With PBEsol, we obtain for a Hf dopant on an Er site in ErAuCu$_{4}$ [F$\bar{4}$3m] (1 of 4 replaced) a lattice constant a of 6.966 Å, a mean distance from the doped site to its 16 nearest neighbours of 2.882 Å and a change in volume per atom of -1.566 %.

Calculations on the (110) surface of PdAu3Al [C2/m] (11.4 Å film) with r2SCAN yield a density of states within about 0.2 eV of the Fermi level of 0.297 states/eV per atom.

Calculations on a neutral W vacancy defect in WCrB [Immm] (supercell of 30 atoms) with PBEsol yield a density of states within about 0.4 eV of the Fermi level of 0.548 states/eV per atom.

Calculations on Pb$_{5}$S$_{2}$SeTe$_{2}$(010) surface [Imm2] (film thickness 12.4 Å) with HSE06 yield a surface energy of 0.08 J/m².

With r2SCAN, we obtain for BaAg$_{2}$Al(11$\bar{2}$0) surface [R$\bar{3}$m] (film thickness 11.4 Å) a surface energy of 0.80 J/m².

Calculations on GaAl$_{4}$N$_{5}$(110) surface [I4/m] (film thickness 13.7 Å) with HSE06 yield a mean distance to the nearest neighbour of 1.947 Å, a distance between the film's outermost nuclei of 12.95 Å and a shortest distance between two atoms of 1.821 Å.

Calculations on the (11-20) surface of GaSiO3 [P-31m] (9.4 Å film) with HSEsol yield an electron affinity of 3.53 eV.

Calculations on a Mn dopant on a Cu site (site 1 of 2) in LaCu$_{6}$In$_{6}$ [C2/m] (1 of 12 replaced) with r2SCAN yield a density of states within about 0.4 eV of the Fermi level of 0.297 states/eV per atom, a spin polarisation near the Fermi level of -12.94 %, a net spin moment of the cell of 4.064 μB and a largest spin moment on one atom of 4.104 μB.

With HSE06, we obtain for ScPd$_{5}$Zn$_{4}$ [P4/mmm] a density of states within about 0.2 eV of the Fermi level of 0.269 states/eV per atom.

Calculations on the point defect Pb_{Zn} in kesterite CZGS (1 of 5 replaced) with HSE06 yield a calculated widest gap near the Fermi level of 1.709 eV and a calculated gap between filled and empty levels of 1.709 eV. Experimentally, undoped Cu2ZnGeS4 (I-4) has a band gap of 2.07 eV (300 K, optical transmission).

Calculations on a (10-10) film of Nb4V2C3 (about 9 Å thick ({11-20} on the underlying hexagonal axes)) with HSE06 yield a calculated band gap of 0.00 eV.

With HSE12s, we obtain for the (100) surface of Co2Cu5 [C2/m] (8.2 Å film) a net magnetic moment of 0.58 μB per atom.

Calculations on In$_{2}$O$_{3}$(010) surface [Pbcn] (film thickness 5.5 Å) with LDA yield an electron affinity of 6.05 eV. As measured, In2O3 (Ia-3) has an electron affinity of 4.45 eV.

With HSE06+D3(BJ), we obtain for Mg substituting for Bi in tetradymite-type Bi2Te2Se [R-3m] (1 in 14) a calculated widest gap near the Fermi level of 0.666 eV and a calculated gap between filled and empty levels of 0.000 eV. Experimentally, undoped Bi2Te2Se (kawazulite, rhombohedral tetradymite-type, R-3m) has a band gap of 0.3 eV (single crystal, 295 K, infrared reflectance with Kramers-Kronig analysis).

Calculations on Ti on a lattice site in Mo (1 of 32 replaced) with r2SCAN (remark: doubtful) yield a substitution energy of -0.94 eV.

With rVV10, we obtain for a sheet of 16H polytype of CdI2 [P63mc] (1 layer) an electron affinity of 4.16 eV.

Calculations on a (100) film of Ti2RuSi2 (about 9 Å thick (on the ordered crystal's own axes), with Hf for the outermost Ti) with rev-vdW-DF2 yield a work function of 4.24 eV.

With PET-MAD-S 1.6 (machine-learned potential), we obtain for BaIr$_{2}$Sn$_{2}$ [I4/mmm] a formation energy of -0.47 eV per atom.

Calculations on antifluorite Mg$_{2}$C with SG4 yield a mean electron effective mass of 0.25 electron masses.

With HSE06+D3(BJ), we obtain for BiSb5Se6Te3 [Cm] a calculated smallest direct gap of 0.793 eV and a hole mass (harmonic mean over directions) of 0.301 m_e.

Calculations on InAlS$_{3}$ [C2/m] with LDA yield a mean electron effective mass of 0.22 electron masses.

Calculations on Hf$_{2}$TaSe$_{6}$ [C2/m] with rev-vdW-DF2 (remark: without LO-TO splitting) yield a highest zone-center phonon frequency of 232 cm⁻¹.

Calculations on Fe substituting for S in GaS [R-3m] (1 in 26) with r2SCAN (remark: doubtful: it includes the strain energy of another functional's geometry) yield a substitution energy of 4.59 eV.

With SG4, we obtain for TlAsS$_{2}$ [P$\bar{1}$] a hole mass (harmonic mean over directions) of 0.529 m_e.

With PBEsol, we obtain for Mg$_{6}$RhAg(100) surface [I4/mmm] (film thickness 9.1 Å) a work function of 3.92 eV.

With HSE06, we obtain for the (11-20) surface of La2Pd2SiAs [P-6m2] (8.6 Å film) a density of states within about 0.2 eV of the Fermi level of 0.594 states/eV per atom.

Calculations on Sr$_{2}$Ag$_{3}$In$_{6}$(10$\bar{1}$0) surface [P$\bar{6}$2m] (film thickness 21.9 Å) with PBEsol (remark: doubtful) yield a density of states within about 0.2 eV of the Fermi level of 0.388 states/eV per atom.

With PBEsol, we obtain for MnCu$_{3}$Fe$_{2}$Ge$_{6}$ [C2/m] a volume of 14.4 Å³ per atom.

With GAM, we obtain for Al$_{3}$BAs$_{2}$P$_{2}$ [Cm] a hole mass (harmonic mean over directions) of 0.302 m_e, a shear modulus (Hill average) of 58.50 GPa, a Young's modulus (Hill average) of 142.1 GPa, a highest zone-centre vibration of the computed cell of 645.5 cm⁻¹, a Poisson's ratio (Hill average) of 0.215 and a Vickers hardness (empirical estimate) of 8.833 GPa.

With PBEsol, we obtain for Ca$_{4}$FeO$_{5}$(001) surface [I4/m] (film thickness 9.4 Å) a work function of 1.93 eV.

Calculations on a vanadium dopant on a Ta site in TaNb$_{2}$Mo$_{3}$ [Cmm2] (1 of 4 replaced) with r²SCAN+SOC yield a density of states within about 0.4 eV of the Fermi level of 0.724 states/eV per atom.

Calculations on a neutral As-on-In antisite (site 4 of 7) in In7P4As3 [Cm] (42-atom cell, from the pure elements) with r2SCAN (remark: doubtful) yield a formation energy of 2.08 eV.